DFT results

α-lithium iodate
functional: r2SCAN+rVV10, corrected for spin-orbit coupling
ΔH<sub>f</sub>: -1.04 eV atom⁻¹
expt.: formation enthalpy = -120.31 kcal/mol (298 K)

BN (boron nitride) (F-43m)
functional: r²SCAN
c<sub>33</sub>: 822 GPa
c<sub>44</sub>: 464 GPa
c<sub>66</sub>: 464 GPa
expt.: C44 = 480 GPa

NaCl-type rubidium iodide
functional: PBE0
optical dielectric constant: 2.59
expt.: electronic permittivity = 2.63 (NaCl structure, square of refractive index)

Mo2S3 (P21/m)
functional: r²SCAN
V/N: 16.7 Å³/atom
expt.: volume = 16.48 Å³/atom (diffraction)

monoclinic NaSbS2 (C2/c)
functional: vdW-DF2
ΔH<sub>f</sub>: -0.81 eV atom⁻¹

CuInTe<sub>2</sub> (copper indium ditelluride) (I-42d)
functional: revPBE
c<sub>33</sub>: 54.1 GPa
c<sub>44</sub>: 25.4 GPa
c<sub>66</sub>: 25.9 GPa

Sc<sub>5</sub>Si<sub>3</sub> (P6<sub>3</sub>/mcm)
functional: rVV10
ΔH<sub>f</sub>: -0.70 eV atom⁻¹
expt.: formation enthalpy = -719.1 kJ/mol (solute-solvent drop calorimetry at 1473 K)

aluminate sodalite WAl<sub>6</sub>Ca<sub>4</sub>O<sub>16</sub> (I-43m)
functional: r2SCANh
bulk modulus: 90 GPa
expt.: WAl6Ca4O16 (sodalite type): bulk modulus = 59 GPa

Cu3CdTi4O12 (Im-3)
functional: BLYP
V/N: 10.7 Å³/atom
expt.: volume = 10.09 Å³/atom (diffraction)

rutile magnesium difluoride
functional: r2SCAN+rVV10
shear modulus (isotropic average): 55.0 GPa
polycrystalline elastic modulus E: 141 GPa
Poisson coefficient ν in the isotropic approximation: 0.282
c<sub>11</sub>: 146 GPa
c<sub>12</sub>: 100 GPa
c<sub>13</sub>: 67.4 GPa
expt.: shear modulus = 54.31 GPa (rutile, single crystal, 298 K, Hill average from single-crystal constants, ultrasonic pulse), Young's modulus = 117 GPa (tetragonal, ceramic), Poisson's ratio = 0.28 (298 K), C11 = 140.8 GPa (single crystal, 300 K), C12 = 89.5 GPa (sellaite, single crystal), C13 = 62 GPa (single crystal)

KSi2P3 (C2/c)
functional: r2SCAN0
theoretical minimum direct energy gap: 2.58 eV

InHg<sub>7</sub>S<sub>6</sub>Cl<sub>5</sub> (P-1)
functional: AM05
theoretical minimum direct energy gap: 1.67 eV

gray arsenic
functional: r²SCAN
remark: it relaxed far from the starting structure
V/N: 28.4 Å³/atom
expt.: volume = 21.53 Å³/atom (diffraction)

Tl2BiP2S7 (C2/c)
functional: PBE0
V/N: 27.6 Å³/atom
expt.: volume = 25.30 Å³/atom (175 K, diffraction)

MnAl2O4 spinel (Fd-3m)
functional: MS2
remark: in its own antiferromagnetic order
magnetic moment: 0.00 μB/atom

chalcopyrite copper thiogallate, structure from r2SCAN relaxation
functional: PBE0
theoretical bandgap energy: 2.81 eV
expt.: band gap = 2.43 eV